Simulation summary

| compound | space group | case | method | remark | volume per atom [Å3/atom] | lab value |
|---|---|---|---|---|---|---|
| Mg$_4$TeSe$_3$ | P6$_3$mc | - | DFT (PBEsol) | - | 27.8 | - |
| RbZn2BO3Cl2 | R32 | - | r2SCAN+D4 | - | 21.5 | - |
| Ti$_6$Zr$_2$HfCN$_2$ | Cm | - | HSE06 hybrid DFT | - | 15.2 | - |
| Co2SbAsSe2 | P21 | - | r2SCAN+rVV10 | - | 16.7 | - |
| Zr3Ni2Ga | P4/mmm | - | HISS | - | 17.0 | - |
| TiVMoRuN2 | C2 | - | DFT (PBEsol) | doubtful: it relaxed to a cell whose proportions differ from the given one's by over 8% | 11.1 | - |
| GaMn$_2$C | C2/m | - | HSE06 hybrid DFT | doubtful | 12.4 | - |
| TiO$_2$-II | Pbcn | biaxially strained by -1.5% in the (001) plane | Buckingham (force field) | - | 9.8 | unstrained TiO2 (P42/mnm): volume = 10.39 Å³/atom (300 K, diffraction) |
| Ag3VTe4 | P-43m | -1% biaxial strain in the (110) plane | HSE06 hybrid DFT | - | 33.9 | - |
| Nb$_2$HfN | P4/nmm | biaxially strained by +2% in the (001) plane | DFT (PBEsol) | - | 15.1 | - |
| CuC$_2$P$_3$ | Cmcm | - | HSE06+D3(BJ) | doubtful: it relaxed to a cell whose proportions differ from the given one's by over 8% | 14.5 | - |
| SO$_2$ | P1 | at 2 GPa | r2SCAN+D3(BJ) | - | 15.3 | SO2 (Aea2) at ambient pressure: volume = 18.45 Å³/atom (143 K, diffraction) |
| BiSn$_3$In$_2$Au$_4$Sb$_2$ | I$\bar{4}$2m | - | DFT (PBEsol) | - | 25.2 | - |
| Al$_3$NPAs | Imm2 | +1% [010] uniaxial strain | DFT (PBEsol) | - | 17.1 | - |
| Cd$_5$Mg$_2$Te$_7$ | R3m | - | r2SCAN meta-GGA | - | 34.8 | - |
| HgLi$_2$Br$_4$ | I$\bar{4}$2m | - | r2SCAN meta-GGA | - | 29.3 | - |
| Zn$_2$Mg$_5$O$_7$ | I4/mmm | at 2.5 GPa | r2SCAN meta-GGA | - | 9.3 | - |
| Sn$_3$Al$_3$Sr$_2$BaH$_3$ | R3 | - | r2SCAN meta-GGA | - | 23.2 | - |
| GeSi$_3$O$_8$ | P2/m | - | DFT (PBEsol) | - | 8.2 | - |
| ilmenite-type MgGeO$_3$ | R$\bar{3}$ | -2% [0001] uniaxial strain | r2SCAN+D3(BJ) | - | 9.5 | unstrained MgGeO3 (R-3): volume = 9.67 Å³/atom (diffraction) |
| GaIn$_3$S$_3$Se$_3$ | R3 | biaxially strained by -3% in the (0001) plane | HSE12 | - | 21.8 | - |
| TaSi2C3 | P3m1 | - | DFT (PBEsol) | - | 11.6 | - |
| Ta$_6$CN$_2$ | P312 | - | BEEF-vdW | - | 13.6 | - |
| PdSrP | P6$_3$/mmc | - | r2SCAN+SOC | - | 22.0 | - |
| WC-type RuB | - | - | optB88-vdW | - | 10.3 | - |
| SnInNb$_6$ | Pm$\bar{3}$ | - | r2SCAN+rVV10 | - | 18.5 | - |
| Sn$_5$Al$_3$Pt$_4$ | P$\bar{4}$3m | - | DFT (PBEsol) | - | 20.2 | - |
| SnSi$_3$O$_8$ | Pmmm | - | rigid-ion Morse (force field) | - | 9.2 | - |
| NbTaCSe$_2$ | P3m1 | - | rVV10 | - | 17.8 | - |
| Mn$_8$Co | I4/mmm | - | HISS | not the ground state; doubtful | 10.3 | - |
| cubic perovskite NbBaO$_3$ | - | - | r2SCAN meta-GGA | - | 13.8 | volume = 13.18 Å³/atom (diffraction) |
| InNbO4 | Cmmm | - | DFT (PBEsol) | - | 12.3 | InNbO4 (P2/c): volume = 11.96 Å³/atom (diffraction) |